Simulation summary

1. PdNi2Sn4 (space group P-1): hybrid DFT (HSE06) volume 19 Å³/atom
2. RhCu4Ag4 (space group I4/mmm): DFT (r2SCAN) volume 14 Å³/atom
3. TiAg2 (space group P4/nmm): EAM (force field) volume 17 Å³/atom
4. Cu2InGaSe2Te2 (space group C2): DFT (r2SCAN) volume 26 Å³/atom
5. cubic calcium metagermanate perovskite (space group Pm-3m): DFT (r2SCAN) volume 10 Å³/atom; vs lab value: CaGeO3 (Pnma): volume 10.32 Å³/atom (diffraction)
6. Ti4Co2Al5 (space group P2/m): MACE-MPA-0 (machine-learned potential) volume 15 Å³/atom
7. Ti2In2N (space group C2/m): PET-OMAD-S (machine-learned potential) volume 16 Å³/atom
8. Ag4Sn (space group I4/m): PET-OMat-S (machine-learned potential) volume 19 Å³/atom
9. Pb2Si4CGe5 (space group R3): PET-OMat-S (machine-learned potential) volume 21 Å³/atom
10. Cu3NiSe4 (space group P-43m): TM volume 19 Å³/atom
11. Zn2CuAg12 (space group Immm): DFT (r2SCAN) volume 16 Å³/atom
12. ordered Mg0.25Zn0.75WO4 (space group C2): PET-OMAD-S (machine-learned potential) volume 11 Å³/atom
13. Ta2CSe2 (space group C2/m): HSE06+D3(BJ) volume 16 Å³/atom
14. Ti2Nb4Ni9 (space group Cm): DFT (r2SCAN) volume 13 Å³/atom
15. Pd2SnP (space group Pnma): DFT (r2SCAN) volume 18 Å³/atom
16. arsenic trioxide (space group C2): PET-MAD-S 1.6+D3(BJ) (machine-learned potential) volume 17 Å³/atom; vs lab value: As2O3 (P21/c): volume 15.41 Å³/atom (diffraction)